Simulation summary

Bi4O4TeSe in Cmmm, no. 65; PW91 (remark: doubtful: it includes the strain energy of another functional's geometry); energy of formation -0.92 eV per atom
Al3Ga2BN6 in P3m1, no. 156; PBE; hole mass (harmonic mean over directions) 0.687 m_e
cubic perovskite TiBaO3; rigid-ion Morse (force field); volume 12.8 Å³ per atom [observed: volume = 13.14 Å³/atom (298 K, diffraction)]
ordered Sb2Te0.5Se0.5 in P-3m1, no. 164, lattice fixed to that of Bi4TeSe; PBEsol (remark: doubtful); density of states within about 0.4 eV of the Fermi level 0.473 states/eV per atom